When GaAlAs₂ (P3m1) (at 2 gigapascals) is calculated with PBE, the harmonic average of the effective mass of holes over crystal directions is 0.168 m₀.
We ran GW (G0W0 from PBE) on GaAl₂N₃ (P3m1) (+2% (112̄0) biaxial strain) and found that its calculated direct band gap is 3.757 eV. Experimentally, GaAl2N3 (alloy, P63mc) has a band gap of 4.87 eV (film, optical transmittance and reflectance).
When TaWMo₂ (P2/m) (+2% (001) biaxial strain) is calculated with PBE, the volume per atom is 16.8 A^3/atom.
When Sc4Al3N7 (R-3m) is calculated with BLYP, the calculated energy band gap is 0.51 eV.
We ran MACE-MPA-0 (machine-learned potential) on CdVO₃ (P4mm) (keeping the PbVO₃ lattice) (remark: without LO-TO splitting) and found that its top zone-centre optical mode is 834 cm-1.
When Zr₃Ti₂N₅ (C2/m) is calculated with PBE, the distance from zirconium to the closest atom in its first coordination shell is 2.218 Å and the longest Zr–X distance (X = first-shell neighbor) is 2.303 Å.
We ran r2SCAN on TiMo₃N₄ (P2/m) (+1.6% (001) biaxial strain) and found that its a-axis lattice constant is 5.012 Å, its b lattice parameter is 2.903 Å, its cell parameter along the c axis is 5.577 Å, its theoretical density is 8.017 g/cm³, its mean NN distance is 2.163 Å and its distance from molybdenum to the closest atom in its first coordination shell is 2.166 Å.
When In₂AlP₃ (P3m1) is calculated with PBEsol, the isotropic shear modulus μ (Hill approximation) is 35.75 GPa, the VRH-averaged elastic modulus E is 92.11 GPa, the elastic tensor component C11 is 127.0 GPa, the elastic tensor component C12 is 48.53 GPa and the elastic tensor component C13 is 40.75 GPa.
When an atomically thin sheet of Sn₃Se₄S₂ (uniaxial strain of +2% in the sheet plane, transverse to the shortest primitive vector) is calculated with PBEsol, the harmonic average of the effective mass of holes over crystal directions is 0.409 m₀, the E_strain is 2.826 meV per atom and the uniaxial stress (tension positive) is 1.177 N/m.
When Sr2TaSnO6 (P4/mmm) is calculated with AM05, the formation energy from the elements is -2.60 eV atom⁻¹.
We ran MACE-MPA-0 (machine-learned potential) on anatase-type SnO₂ (keeping the ZrO₂ lattice) and found that its lowest zone-center optical phonon frequency (negative if imaginary) is 119.2 cm-1.
We ran PBE on MgSe (P6₃mc) (keeping the MgS lattice) and found that its static εr is 6.4.
When SnO (Cmc2₁) is calculated with r²SCAN+rVV10, the electron effective mass m* is 0.29 m₀.
We ran Vashishta (force field) on 19H-SiC (P3m1) (-1% (101̄0) biaxial strain) and found that its volume per atom is 10.2 A^3/atom. As measured, unstrained SiC (P3m1) has a volume of 10.34 Å³/atom (diffraction).
We ran PBEsol on TaWO₄ (Cmmm) and found that its theoretical density is 10.50 g/cm³, its mean NN distance is 1.989 Å, its a-axis lattice constant is 6.999 Å, its b lattice parameter is 7.044 Å, its cell parameter along the c axis is 2.750 Å and its ⟨dNN⟩ (W site, 6-fold coordination) is 2.018 Å.
We ran PBEsol on HfZrO₄ (Pc) (+1.6% equibiaxial strain in (001), other strain components zero) and found that its harmonic average of the effective mass of holes over crystal directions is 1.714 m₀, its E_strain is 8.659 meV per atom and its half-trace of the in-plane stress tensor (compression negative) is 8.142 GPa.
When Li₂MgSb (P4/mmm) (keeping the Li₂MgBi lattice) is calculated with r2SCAN (remark: without LO-TO splitting), the top zone-centre optical mode is 331 cm-1.
When In₂PSb (R3m) (ε = +2.4% along [11̄00], all other strain components zero) is calculated with PBE, the mean NN distance is 2.673 Å, the distance from antimony to the closest atom in its first coordination shell is 2.813 Å and the longest Sb–X distance (X = first-shell neighbor) is 2.880 Å.
When BAs (P63/mmc) (+3% biaxial strain in the (0001) plane) is calculated with rev-vdW-DF2, the volume per atom is 19.3 A^3/atom. As measured, unstrained BAs (F-43m) has a volume of 13.63 Å³/atom (diffraction).
We ran PBEsol on LaGaGe (P6̄m2) and found that its average electron speed at the Fermi level is 4.589 10⁵ m/s.
We ran PBE on La₂CoAlO₆ (P4/mmm) and found that its volume per atom is 11.1 A^3/atom.
We ran PBEsol on MgZnPb₂Sb₄ (I4̄) and found that its theoretical density is 6.025 g/cm³, its mean NN distance is 2.723 Å, its a-axis lattice constant is 6.453 Å, its cell parameter along the c axis is 13.12 Å and its ⟨dNN⟩ (Pb site, 4-fold coordination) is 2.913 Å.
When Ga2AsSb (P-4m2) (at 2 GPa) is calculated with HSE06, the calculated energy band gap is 0.84 eV. In the lab, GaAs0.5Sb0.5 (alloy, F-43m) at ambient pressure shows a band gap of 0.81 eV.
When B1 CdS is calculated with PBE, the isotropic shear modulus μ (Hill approximation) is 32.47 GPa, the VRH-averaged elastic modulus E is 84.74 GPa, the elastic tensor component C11 is 116.9 GPa, the elastic tensor component C12 is 50.06 GPa and the elastic tensor component C44 is 31.85 GPa. In the lab, CdS (P63mc) shows a Young's modulus of 41 GPa (polycrystal, 298 K). In the lab, CdS (hexagonal, P63mc) shows a shear modulus of 15 GPa (293 K, polycrystal average from single-crystal data).
When SrCd (R3̄m) is calculated with MACE-MPA-0 (machine-learned potential), the volume per atom is 39.4 A^3/atom. When SrCd (Pm-3m) is measured, the volume is 32.07 Å³/atom (diffraction).
When ZnGeN2 (P21/c) is calculated with r2SCAN (remark: doubtful: it includes the strain energy of another functional's geometry), the formation energy from the elements is -0.27 eV atom⁻¹.
We ran PBEsol on cubic BaZrO₃ (ε = +2.4% along [111], all other strain components zero) and found that its E_strain is 6.726 meV per atom and its σ (uniaxial, tension positive) is 6.312 GPa.
When SnCd₃Se₂Te₂ (P4mm) is calculated with LDA, the DOS within ~0.2 eV of EF is 0.265 states/eV per atom.
When Mg3NiAs2O9 (C2/m) is calculated with PBE+U, the formation energy from the elements is -2.25 eV atom⁻¹.
We ran PET-OMat-S (machine-learned potential) on Co4HfTaSi4 (Cmmm) and found that its volume per atom is 13.1 A^3/atom.
We ran PW91 on an atomically thin sheet of PdTaNbS₆ (under an in-plane biaxial strain of +4%) and found that its DOS within ~0.2 eV of EF is 0.081 states/eV per atom, its E_strain is 34.22 meV per atom and its average in-plane stress σ2D (+ tensile, − compressive) is 3.881 N/m.
We ran LDA on KC (I4₁/acd) and found that its calculated direct band gap is 3.101 eV.